According to PET-MAD-S 1.6 (machine-learned potential), ordered Sn0.125Si0.875 [P3m1] (ε_biax = +1% in the (0001) plane) has an E(ε) − E(0) of 2.355 meV per atom and an avg. in-plane stress (+ = tension) of 1.713 GPa.
At the PET-OMat-S (machine-learned potential) level, Mg6AuCu [P4/mmm] shows a ΔEf of -0.16 eV atom⁻¹.
At the DFT-LDA level, ordered ZnS0.5Se0.5 [P3m1] (+2.25% equibiaxial strain in (0001), other strain components zero) shows a directional harmonic mean hole mass ⟨1/mh*⟩⁻¹ of 0.303 m_e, an E(ε) − E(0) of 10.48 meV per atom and an avg. in-plane stress (+ = tension) of 3.736 GPa.
At the DFT (PBE) level, CdHgZn2S4 [Cm] (-1.2% biaxial strain in the (010) plane) shows a volume per atom of 23.0 Å^3/atom.
At the DFT-LDA level, Mo4IrPt3 [Pmm2] (ε_biax = -0.75% in the (001) plane) shows a cell length a of 2.687 Å, a cell length b of 4.373 Å, a unit cell dimension c of 9.745 Å, a ρ_calc of 16.84 g cm⁻³, an average nearest-neighbor distance ⟨dNN⟩ of 2.687 Å and a shortest Mo–neighbor distance in the first coordination shell of 2.686 Å.
At the DFT (PBE) level, Mg15Tb6Fe8Ge [Fm-3m] shows a volume per atom of 20.5 Å^3/atom.
According to HSE06@PBE, β-BiI has a calculated Eg of 0.98 eV. Measurements on BiI (C2/m) find a band gap of 0.09 eV (ARPES).
According to optB88-vdW, Ba2TiVS6 [P-3m1] (ε_biax = +2.25% in the (0001) plane) (remark: doubtful) has a D(E) averaged from about 0.2 eV below to about 0.2 eV above EF of 0.294 states/eV per atom.
According to DFT (r2SCAN), ThHf2O6 [P-31m] (remark: doubtful) has a directional harmonic mean hole mass ⟨1/mh*⟩⁻¹ of 1.896 m_e.
At the DFT (PBE) level, KLi6BiO6 [R-3m] (+1.5% uniaxial strain along [1-100]) shows a strain averaged over the two transverse directions of -0.418 %.
According to DFT (r2SCAN), W2MoO9 [P4/mmm] has a calculated Eg of 0.16 eV.
According to DFT (PBE), Ba2SrTi3O9 [Cm] (ε_biax = -1% in the (001) plane) has an electron effective mass m* of 1.06 m_e.
At the DFT (PBE) level, LaYO3 [P3m1] (+2.25% equibiaxial strain in (10-10), other strain components zero) shows an average nearest-neighbor distance ⟨dNN⟩ of 2.350 Å, a shortest La–neighbor distance in the first coordination shell of 2.382 Å and a maximum distance from La to its first-shell neighbors of 2.688 Å.
At the DFT-LDA level, ordered SnSe0.4Te0.6 [R-3m] shows a volume per atom of 28.2 Å^3/atom.
According to PBE+U, EuInAl3 [Imma] has a calculated lowest unoccupied minus highest occupied band energy on the Brillouin-zone sampling grid (can exceed the band gap, 0 if smaller than 0.1 eV) of 0.00 eV.
According to DFT (r2SCAN), GaB5N5P [P3m1] has a D(E) averaged from about 0.4 eV below to about 0.4 eV above EF of 0.247 states/eV per atom.
According to HSE06@PBE, In4Ga2P3As3 [Cm] has a calculated direct band gap of 0.923 eV.
According to DFT (PBEsol), hcp In has an elastic Debye temperature θD of 85.32 K. Experiment gives In (phase not stated) a Debye temperature of 108 K (low temperature limit).
According to RPBE, rock-salt GaAs [Fm-3m] has a volume per atom of 20.2 Å^3/atom. When GaAs (F-43m) is measured, the volume is 22.59 Å³/atom (diffraction).
According to MACE-MPA-0 (machine-learned potential), LiTaO3 [R-3] (57% unlike-species pairs, R3 ordering) has a ΔEf of -2.74 eV atom⁻¹. In the lab, LiTaO3 (rhombohedral, R3c) shows a formation enthalpy of -1416 kJ/mol, or -2.935 eV/atom (powder, 298 K, oxide melt solution calorimetry with thermochemical cycle).
At the DFT (r2SCAN) level, K2MgCrF6 [I4/mmm] (at 5 GPa) shows a net magnetic moment μ of 0.40 μB per atom.
At the DFT (PBEsol) level, Ba2PCl [R-3m] (remark: doubtful) shows a relative permittivity εr (electronic contribution, averaged over directions) of 5.909 and a long-wavelength refractive index n∞ averaged over polarisation directions of 2.431.
According to DFT (PBEsol), hexagonal diamond Si (remark: doubtful) has an elastic Debye temperature θD of 619.3 K. As measured, Si (phase not stated) has a Debye temperature of 645 K (low-temperature value).
At the GLLB-SC level, YGe2SbTe5 [P3m1] shows a calculated direct band gap of 0.891 eV.
According to r2SCAN+D3(BJ), Pb5C4Ge [P3m1] (under 3 GPa) has a D(E) averaged from about 0.2 eV below to about 0.2 eV above EF of 0.216 states/eV per atom.
At the DFT (PBE) level, PdCd2 [I4/mcm] (remark: doubtful: it includes the strain energy of another functional's geometry) shows a ΔEf of -0.26 eV atom⁻¹.
According to PBE+D3(BJ), an isolated sheet of Bi2Te2Se (isotropic in-plane strain of +1%) has a calculated Eg of 0.94 eV.
According to DFT (PBEsol), Se2MoO9 [Cmmm] has a maximum distance from Se to its first-shell neighbors of 1.844 Å.
At the PW91 level, 3C-SiC [F-43m] (at 12 GPa) shows a relative permittivity εr (electronic contribution, averaged over directions) of 6.800. Experiment gives SiC (3C, F-43m) at ambient pressure an electronic permittivity of 6.52.
At the PET-OMat-S (machine-learned potential) level, AuScTe2 [R3m] (remark: without LO-TO splitting) shows a highest Γ-point phonon frequency of 263 cm⁻¹.
At the DFT (PBEsol) level, WSiC2 [R3m] (remark: without LO-TO splitting) shows a highest Γ-point phonon frequency of 781 cm⁻¹.
According to DFT (PBE), ordered Cs0.5Rb0.5 [P4/mmm] has a D(E) averaged from about 0.2 eV below to about 0.2 eV above EF of 1.029 states/eV per atom and a mean Fermi velocity ⟨vF⟩ of 4.684 10⁵ m/s.